DFT results

BiGeSbSe₄ (space group R3m); rVV10; average volume per atom: 27.8 Å^3/atom
NbS₈Sn₃ (space group P3̄m1); LDA; average volume per atom: 21.2 Å^3/atom
CuNNb₃ (space group Pm3̄m); r2SCAN+D3(BJ)-ATM+SOC; average volume per atom: 14.7 Å^3/atom
CMoN₃Zr₃ (space group Amm2); r2SCAN; average volume per atom: 11.8 Å^3/atom
BaO₇Te₂Zn (space group Ama2); MACE-MPA-0 (machine-learned potential); average volume per atom: 15.0 Å^3/atom; vs measured: volume 14.12 Å³/atom (296 K, diffraction)
Ba₂O₆SeZn (space group Fm3̄m); PBEsol+D3(BJ); average volume per atom: 12.3 Å^3/atom
ZrV3In2C2 (space group P3m1); r2SCAN; average volume per atom: 14.5 Å^3/atom
CuGeIn (space group F4̄3m); optB88-vdW; average volume per atom: 21.4 Å^3/atom
AgMg₄Ti (space group P4/mmm); PBEsol; average volume per atom: 19.4 Å^3/atom
ordered Mg₀.₅Hg₀.₅S (space group I4̄2d); r2SCAN; average volume per atom: 24.2 Å^3/atom
B₂Ca₂MgO₆ (space group C2/m); PBEsol; average volume per atom: 10.3 Å^3/atom
BaIrNiO₆Sr (space group F4̄3m); r2SCAN; average volume per atom: 12.5 Å^3/atom
Hf₂S₅SnTe (space group P1); PET-MAD-S 1.6+D3(BJ) (machine-learned potential); average volume per atom: 24.2 Å^3/atom
CdPd₂V (space group P4/mmm); PET-OMAD-S (machine-learned potential); average volume per atom: 15.1 Å^3/atom
CaSe₄Sn₃ (space group Cmmm); r2SCAN; average volume per atom: 27.3 Å^3/atom
Ag3PS4 (space group I-42m); r2SCAN+D4+SOC; average volume per atom: 21.3 Å^3/atom; vs measured: Ag3PS4 (Pmn21): volume 21.32 Å³/atom (diffraction)
spinel cadmium indium oxide, biaxial ε_∥ = +1.2%, (111) plane; r2SCAN; average volume per atom: 14.1 Å^3/atom; vs measured: unstrained CdIn2O4 (Fd-3m): volume 13.75 Å³/atom (diffraction)
ZrSeTe (space group P63mc); optB88-vdW; average volume per atom: 29.5 Å^3/atom
Ba2InO3Br (space group P4/nmm), +2% biaxial strain in the (001) plane; r2SCAN+D3(BJ); average volume per atom: 20.3 Å^3/atom
ScZr2N3 (space group P-3m1); HSE06; average volume per atom: 11.7 Å^3/atom
CaO₂Zn (space group P4/mmm); optB88-vdW+U; average volume per atom: 12.2 Å^3/atom
Co₃Ga₂MnW₂ (space group I4mm); PBEsol; average volume per atom: 12.2 Å^3/atom
Ge₂LaO₈Ta (space group I4̄m2); vdW-DF-cx; average volume per atom: 12.9 Å^3/atom
Ir₄ScY₃ (space group P4/mmm); vdW-DF-cx; average volume per atom: 18.5 Å^3/atom